DFT results

rhombohedral Mg2SbAsSe6 (R3); r2SCAN+D3(BJ); volume: 26 Å³ per atom
La2S3 (R-3c); HSE06; volume: 30 Å³ per atom [measured: La2S3 (Pnma): volume 25.78 Å³/atom (diffraction)]
rhombohedral Sr3Ca5 (R-3m); PBEsol; volume: 45 Å³ per atom
hexagonal lanthanum chloride; HSE06; volume: 27 Å³ per atom